Simulation summary

Task: estimate the AM05 result for CsCl-type SiRu [Pm-3m].
Answer: calculated band gap 0.00 eV
As measured, SiRu (P213) has a band gap of 0.26 eV (electrical transport).

Q: What does PBEsol give for CdZn4Se5 [I-4m2] (-2% biaxial strain in the (100) plane)?
A: The mean electron effective mass is 0.09 electron masses.

Task: estimate the PBEsol result for Sr3GeSe4 [Pm-3m].
Answer: volume 28.0 Å³ per atom

Q: What does PET-OMat-S (machine-learned potential) give for ZrPtGe [F-43m]?
A: The shear modulus (Hill average) is 57.11 GPa, the Young's modulus (Hill average) is 151.0 GPa, the elastic constant C11 is 198.2 GPa, the elastic constant C12 is 113.3 GPa, the elastic constant C44 is 69.66 GPa and the Poisson's ratio (Hill average) is 0.322.

Q: What does GFN1-xTB (tight binding) give for Ge2SiC [R3m] (P = 8 GPa)?
A: The volume is 15.8 Å³ per atom.

Task: estimate the r²SCAN result for GeMnAlO4 [Pnma].
Answer: net magnetic moment 0.00 μB per atom

Q: What does PBE give for ordered ZnS0.5Se0.5 [P3m1] (-2.25% uniaxial deformation along [0001], cell otherwise fixed)?
A: The energy relative to the unstrained cell is 5.229 meV/atom and the uniaxial stress, positive in tension is -2.921 GPa.

Q: What does PBEsol give for NaCl-type indium arsenide?
A: The bulk modulus is 73 GPa.
Experimentally, it has a bulk modulus of 40.6 GPa (rock-salt, high-pressure phase, extrapolated to zero pressure, EDXD).

Task: estimate the r²SCAN result for Ta2Nb2CN3 [C2/m].
Answer: density of states within about 0.2 eV of the Fermi level 0.298 states/eV per atom

Task: estimate the GFN1-xTB (tight binding) result for In7NP3As3 [Imm2] (remark: without LO-TO splitting).
Answer: highest zone-center phonon frequency 374 cm⁻¹

Task: estimate the r²SCAN result for ZnO [F-43m] (+2% biaxial strain in the (111) plane) (remark: doubtful).
Answer: lowest optical phonon at the zone centre (negative if imaginary) 375.4 cm⁻¹

Task: estimate the GFN1-xTB (tight binding) result for WSSe [P-3m1] (uniaxial strain ε = -1.2% along [1-100]).
Answer: calculated band gap 1.44 eV
Experimentally, WSSe (P3m1) has an optical gap of 1.89 eV (film, 1 layer, 4 K, reflectance contrast and photoluminescence).

Task: estimate the PBEsol result for Ta2V3CN4 [Cm].
Answer: density of states within about 0.2 eV of the Fermi level 0.455 states/eV per atom

Task: estimate the PBEsol result for germanium nitride (Ge3N4) [P31c] (biaxial ε_∥ = -0.8%, (0001) plane).
Answer: hole mass (harmonic mean over directions) 1.408 m_e

Q: What does PBE+D3(BJ) give for yttrium oxyiodide (YOI) [P4/nmm]?
A: The lowest optical phonon at the zone centre (negative if imaginary) is 55.25 cm⁻¹, the mean electronic relative permittivity is 4.920, the long-wavelength refractive index (mean over directions) is 2.218 and the birefringence (extraordinary less ordinary index) is -0.185.

Q: What does r²SCAN give for Mn2CoNiGe2 [P-6m2] (remark: doubtful: it includes the strain energy of another functional's geometry)?
A: The formation energy is -0.22 eV per atom.

Q: What does rSCAN give for NaTl-type lithium aluminide (P = 7.5 GPa)?
A: The density of states within about 0.2 eV of the Fermi level is 0.126 states/eV per atom.

Q: What does PBEsol give for NbWV2O8 [Cmm2] (biaxial ε_∥ = -2.4%, (100) plane)?
A: The lattice constant a is 6.696 Å, the lattice constant b is 6.529 Å, the lattice constant c is 5.580 Å, the density is 6.897 g/cm³, the mean distance to the nearest neighbour is 1.914 Å and the shortest distance from V to its first shell of neighbours is 1.836 Å.

Task: estimate the PET-OMat-S (machine-learned potential) result for CoAgAl2 [P4/mmm] (-3% biaxial (001) strain at constant perpendicular cell length).
Answer: lowest optical phonon at the zone centre (negative if imaginary) 94.66 cm⁻¹

Q: What does PBEsol give for delta-tungsten mononitride (+3.6% uniaxial deformation along [1-100], cell otherwise fixed)?
A: The lowest optical phonon at the zone centre (negative if imaginary) is 426.2 cm⁻¹.

Task: estimate the rev-vdW-DF2 result for Sn3CdO4 [R3m] (at 1 GPa).
Answer: lattice constant a 3.799 Å, lattice constant c 34.14 Å, density 6.218 g/cm³, mean distance to the nearest neighbour 2.200 Å and mean distance from the Cd site to its 4 nearest neighbours 2.269 Å

Q: What does r²SCAN give for ordered Ge0.3Si0.7 [Cm] (remark: doubtful: it includes the strain energy of another functional's geometry)?
A: The formation energy is 0.02 eV per atom.

Q: What does PBEsol give for Ir2Cu3Al3 [C2/m]?
A: The formation energy is -0.42 eV per atom.

Task: estimate the r²SCAN result for Y2CrMnO6 [P-6m2] (remark: doubtful: it includes the strain energy of another functional's geometry).
Answer: formation energy -3.04 eV per atom

Task: estimate the PBEsol result for fcc platinum (remark: doubtful).
Answer: elastic constant C11 358.3 GPa, elastic constant C12 255.6 GPa, Poisson's ratio (Hill average) 0.394 and longitudinal speed of sound in a polycrystal 4.186 km/s
When Pt (Fm-3m) is measured, the C11 is 346 GPa (single crystal), the C12 is 250.7 GPa (single crystal, 300 K), the Poisson's ratio is 0.39 (298 K, annealed) and the longitudinal speed of sound is 3.96 km/s (polycrystal, 293 K).

Q: What does PBE give for tantalum nitride (TaN) [P6_3mc] (remark: doubtful)?
A: The mean Fermi velocity is 3.100 10⁵ m/s.

Q: What does PET-OMat-S (machine-learned potential) give for GeSb2Se4 [I-4m2]?
A: The volume is 26.8 Å³ per atom.

Q: What does LDA give for Pt5ZnSi [P4/mmm]?
A: The density is 17.19 g/cm³, the mean distance to the nearest neighbour is 2.515 Å, the lattice constant a is 3.868 Å, the lattice constant c is 6.901 Å and the mean distance from the Zn site to its 12 nearest neighbours is 2.759 Å.

Task: estimate the PBEsol result for a nanosheet of cadmium bromide (CdBr2).
Answer: ionization potential 7.19 eV

Task: estimate the MACE-MPA-0 (machine-learned potential) result for Fe3NiB4 [Cm].
Answer: formation energy -0.32 eV per atom

Task: estimate the PBE result for full-Heusler TiFe2Sn (-1.5% biaxial (001) strain at constant perpendicular cell length) (remark: doubtful).
Answer: density of states within about 0.2 eV of the Fermi level 0.105 states/eV per atom

Task: estimate the MACE-MPA-0 (machine-learned potential) result for EuZrO2S [P4/mmm].
Answer: volume 18.0 Å³ per atom